{"compound": "CsKNa2Li12Si4O16", "space_group": "I4/m", "method": "r2SCAN", "modulus of elasticity in shear [GPa]": 43.1, "elastic modulus (E) [GPa]": 108, "Poisson ratio": 0.25, "mass per unit volume [g/cc]": 2.89, "inverse volume compressibility [GPa]": 72.1, "elastic anisotropy (universal index)": 0.14}
{"compound": "Pb(BF₄)Br", "space_group": "C2/m, monoclinic", "method": "r2SCAN+rVV10", "m_e* (DOS) [mₑ]": 1.6, "effective density of states for electrons at room temperature [cm⁻³]": 5.3e+19, "energy difference between the first and second conduction bands [eV]": 0.62, "hole effective mass m_h* [mₑ]": 1.6, "m_h* (DOS) [mₑ]": 9.5, "effective density of states in the valence band at room temperature [cm⁻³]": 7.4e+20}
{"compound": "Pd8InGa2", "space_group": "Immm", "method": "r2SCAN", "cell volume per atom [A^3/atom]": 15.5}
{"compound": "AgIn3Bi2", "space_group": "Cmcm", "method": "r2SCAN+rVV10", "450 nm reflectance [%]": 76, "550 nm reflectance [%]": 75, "633 nm reflectance [%]": 75, "650 nm reflectance [%]": 75}
{"compound": "RbBaTaS4", "space_group": "Pnma", "method": "r2SCAN+rVV10 shifted to the HSE06 gap", "RI at 589 nm (along a)": 2.30, "refractive index n along [010] at λ = 589 nm": 2.34, "refractive index n in the crystallographic c direction at λ = 589 nm": 2.33}
{"compound": "sodium hydroxide", "space_group": "P2₁/m, monoclinic", "method": "r2SCAN+rVV10", "elastic tensor component C46 [GPa]": 0.7}
{"compound": "Ca2Pd3CuAs4", "space_group": "P-4m2", "method": "r2SCAN", "4p orbital population per As atom (occupied states)": 3.9, "occupied As 4p band centre relative to E_F [eV]": -3.71}
{"compound": "AgCu3S3", "space_group": "R-3", "method": "r2SCAN", "average QTAIM charge of Ag [e]": 0.55, "average QTAIM charge of Cu [e]": 0.59, "average QTAIM charge of S [e]": -0.77}
{"compound": "intermetallic Ta₇Nb₂Rh₂", "space_group": "P1̄, triclinic", "method": "r2SCAN", "nearest-neighbour bond length d(Ta–Rh) [Å]": 2.71, "nearest-neighbour bond length d(Ta–Nb) [Å]": 2.75}
{"compound": "C6H6N4", "space_group": "P21/c", "method": "r2SCAN+rVV10", "mean C Bader volume [Å^3]": 9.6, "mean H Bader volume [Å^3]": 5.5, "mean N Bader volume [Å^3]": 14.6}
{"compound": "ytterbium iron carbide Yb₂FeC₄", "space_group": "Ibam, orthorhombic", "method": "r2SCAN", "electronic DOS at the Fermi energy [per eV per atom]": 0.74}
{"compound": "silver manganese indium selenide Ag₂MnInSe₄", "space_group": "I4̄, tetragonal", "method": "r2SCAN+rVV10", "5p orbital population per In atom (occupied states)": 1.6, "4p orbital population per Se atom (occupied states)": 4.8, "occupied Se 4p band centre relative to E_F [eV]": -2.78}
{"compound": "sodium uranium vanadium sulfide Na₃UV₂S₆", "space_group": "C2/m, monoclinic", "method": "r2SCAN", "occupied S 3p band center relative to the valence band maximum [eV]": -3.39}
{"compound": "BeThN2", "space_group": "Cmcm", "method": "r2SCAN shifted to the HSE06 gap", "computed absorption threshold measured from the band-gap energy [eV]": 1.90, "energy at which direct absorption first reaches 10 per micrometre [eV]": 3.65, "direct absorption coefficient at 589 nm [per μm]": 0.15, "theoretical maximum power conversion efficiency of a 0.5 μm thick solar cell from direct absorption [%]": 2.2}
{"compound": "FrGd2F7", "space_group": "Cmmm", "method": "r2SCAN", "maximum integrated spin magnetization within an atomic sphere [μ_B]": 6.85}
{"compound": "La₂CdB₁₀O₁₉", "space_group": "C2, monoclinic", "method": "HSE06", "computed energy band gap [eV]": 6.66}
{"compound": "strontium cobaltite", "space_group": "C2/c, monoclinic", "method": "r2SCAN+U", "net magnetization [μB/atom]": 0.00, "lab value": "SrCoO3 (Pm-3m): net moment = 0.5 μB/atom (on a bulk sample)"}
{"compound": "TlPbBr₂Cl", "space_group": "Cmcm, orthorhombic", "method": "r2SCAN+rVV10 shifted to the HSE06 gap", "long-wavelength limit of the optical refractive index n_∞": 2.19, "electronic contribution to the dielectric constant": 4.81, "n at 589 nm": 2.30, "long-wavelength birefringence": 0.115, "Δn at 589 nm": 0.143, "Abbe number (ν_d)": 15}
{"compound": "C12H12Na2O14Rb2", "space_group": "P-1", "method": "r2SCAN+rVV10", "[111] hole mass [mₑ]": 1.0, "m_h at 20° to the (100) plane normal [mₑ]": 31}
{"compound": "intermetallic Sc₂NiZn", "space_group": "P4/mmm, tetragonal", "method": "r2SCAN", "450 nm reflectance [%]": 40, "550 nm reflectance [%]": 36, "633 nm reflectance [%]": 35, "650 nm reflectance [%]": 37}
{"compound": "yttrium indium germanide Y₂InGe₂", "space_group": "Cmmm, orthorhombic", "method": "r2SCAN", "worst-axis ρ_0λ [×10⁻¹⁶ Ω m²]": 27.1}
{"compound": "La₄C₅Cl₂", "space_group": "C2/m, monoclinic", "method": "r2SCAN", "worst-axis ρ_0λ [×10⁻¹⁶ Ω m²]": 44.0}
{"compound": "intermetallic TiNb₆V", "space_group": "Cmmm, orthorhombic", "method": "r2SCAN", "spectral extent of optical hyperbolicity [eV]": 0.00, "average interband ε₂ between 800 and 2500 nm": 53}
{"compound": "lanthanum ruthenium platinum silicide La₂RuPt₃Si₄", "space_group": "P4̄m2, tetragonal", "method": "r2SCAN", "bulk modulus K [GPa]": 157}